| Compound | Symmetry | Case | Functional | Remark | Result | expt. |
|---|---|---|---|---|---|---|
| SbB<sub>3</sub>O<sub>6</sub>(20-1) surface | C2, monoclinic | - | r2SCAN+rVV10 | - | specific surface energy 0.78 J m⁻² | - |
| TlYSe<sub>2</sub>(0001) surface | R-3m, rhombohedral | - | r2SCAN+rVV10 | - | specific surface energy 0.33 J m⁻² | - |
| Zn4BeS5 | I-4m2 | - | r²SCAN | - | formation energy per atom -1.01 eV/atom | - |
| KO<sub>2</sub> | C2/c, monoclinic | - | r²SCAN | the magnetic order is undecided | largest local moment 0.32 Bohr magnetons; saturation magnetization 0.20 T; ferromagnetic stabilization energy relative to the lowest competing magnetic order 0.0 meV per magnetic atom | - |
| Ca<sub>3</sub>NbO<sub>6</sub> | R-3, rhombohedral | - | r²SCAN | the magnetic order is undecided | largest local moment 0.18 Bohr magnetons; saturation magnetization 0.08 T; absolute value of the spin polarization at E<sub>F</sub> 100 %; ferromagnetic stabilization energy relative to the lowest competing magnetic order 3 meV per magnetic atom | - |
| Sm<sub>2</sub>Co<sub>2</sub>Ga | Immm, orthorhombic | - | the Hubbard-I limit (on PBEsol, with multiplets scaled to measurement) | - | unoccupied 4f level position (E<sub>F</sub> = 0) 1.12 eV; valency of the lanthanide ion within Hubbard-I 3 | - |
| ordered Mg<sub>0.25</sub>Hg<sub>0.25</sub>Zn<sub>0.5</sub>S | I-42m, tetragonal | - | r²SCAN | - | net spin moment 0.00 μ_B/atom | - |
| cubic antiperovskite Mg<sub>3</sub>SbN | - | - | HSE | - | calculated E<sub>g</sub> 1.43 eV | Mg3SbN (Pm-3m): smallest direct gap 1.3 eV (film, 295 K, optical absorption onset) |
| alpha-SrAl<sub>2</sub>O<sub>4</sub> | - | - | HSE | - | calculated direct band gap 6.04 eV | optical gap 6.5 eV (onset of fundamental absorption in VUV spectra) |
| LiSc<sub>2</sub>O<sub>3</sub> | C2/m, monoclinic | - | r²SCAN | - | net spin moment 0.00 μ_B/atom | - |
| ScHf3N4 | R-3m | - | r²SCAN | - | G-modulus 174 GPa; E-modulus 428 GPa | - |
| MnCoGa | I4mm, tetragonal | transition: Curie | r2SCAN disordered spins | - | Curie temperature T<sub>C</sub> in the mean-field approximation from the spin-disordered state 1577 K | - |
| Ti<sub>2</sub>Mn<sub>3</sub>Si(11-20) surface | P6<sub>3</sub>/mmc, hexagonal | - | r²SCAN | - | WF 3.81 eV | - |
| CaCoNiSi<sub>2</sub> | I-4m2, tetragonal | - | r²SCAN | the magnetic order is undecided | largest local moment 1.02 Bohr magnetons; saturation magnetization 0.00 T; absolute value of the spin polarization at E<sub>F</sub> 0.00 %; ferromagnetic stabilization energy relative to the lowest competing magnetic order -3 meV per magnetic atom | - |
| Zr<sub>2</sub>MoIn(001) surface | P4/mmm, tetragonal | - | r²SCAN | - | specific surface energy 1.47 J m⁻² | - |
| NaTiSe2 | R-3m | - | r²SCAN | - | formation energy per atom -1.40 eV/atom | - |
| delafossite CuCrO<sub>2</sub> | - | - | r2SCAN+U | - | density 5.60 g/cm3; decomposition energy (negative if stable) -59 meV atom⁻¹ | - |
| ZrCrSi | Pnma | - | r²SCAN | - | G-modulus 90 GPa; E-modulus 217 GPa | - |
| RbKS | F-43m, cubic | - | r2SCAN+rVV10 | - | calculated E<sub>g</sub> 2.44 eV | - |
| Ba<sub>2</sub>NbVO<sub>6</sub> | I4/mmm, tetragonal | - | PBEsol+DMFT at 600 K | - | magnetic-ion character at the poorer band edge in DMFT, set to 0 if gapless or if a wide band determines the gap 80 % | - |
| Ti<sub>4</sub>CN<sub>3</sub> | R-3m, rhombohedral | - | a Pourbaix diagram (r2SCAN, with tabulated energies of ions and oxides) | - | atomic fraction lost to dissolution or gas evolution at pH 0 and 0 V (excluding O and H) 100 %; V(O-containing solid products)/V(parent) at pH 0, E = 0 V 0.0; energy above the Pourbaix hull at pH = 0 and E = 0 V 1.30 eV/atom | - |
| Ag<sub>2</sub>BeSiS<sub>4</sub> | I-4, tetragonal | - | r²SCAN | - | net spin moment 0.00 μ_B/atom | - |
| P4ON6 | Pnnm | - | HSE | - | calculated E<sub>g</sub> 6.04 eV | - |
| CrIr<sub>3</sub>(111) surface | Pm-3m, cubic | - | r²SCAN | - | WF 5.16 eV | - |
| CaV<sub>3</sub>O<sub>8</sub> | C2/m, monoclinic | - | HSE | the magnetic order is undecided | largest local moment 0.77 Bohr magnetons; saturation magnetization 0.07 T; ferromagnetic stabilization energy relative to the lowest competing magnetic order 0.0 meV per magnetic atom | - |
| Ba<sub>2</sub>Sb<sub>2</sub>O<sub>7</sub> | Imma, orthorhombic | - | derived from diffusion Monte Carlo on cohesion (with LDA's fixed nodes) and from the RPA on formation and cohesion (on r2SCAN's orbitals) | - | RPA underestimation of the cohesive energy 0.31 eV/atom | - |
| FeNi<sub>9</sub>Ga<sub>2</sub> | P4/mmm, tetragonal | - | r²SCAN | - | formation energy per atom -0.23 eV/atom | - |
| LiHoW<sub>2</sub>O<sub>8</sub> | P2/c, monoclinic | - | r²SCAN | 4f levels left out | calculated E<sub>g</sub> 4.02 eV | - |
| Mo<sub>2</sub>FeB<sub>2</sub> | P4/mbm, tetragonal | - | r²SCAN | - | formation energy per atom -0.45 eV/atom | - |
| NiAs-type TiSb | P63/mmc | (10-10) surface | r²SCAN | - | specific surface energy 1.11 J m⁻² | - |
| HfCuGe | I4/mmm, tetragonal | - | r²SCAN | - | G-modulus 87 GPa; E-modulus 219 GPa | - |
| ordered Mg<sub>0.25</sub>Hg<sub>0.75</sub>S | P-43m, cubic | - | the RPA on the volume (on r2SCAN's orbitals) | - | V<sub>0</sub> (RPA) 24.74 Å³ per atom | - |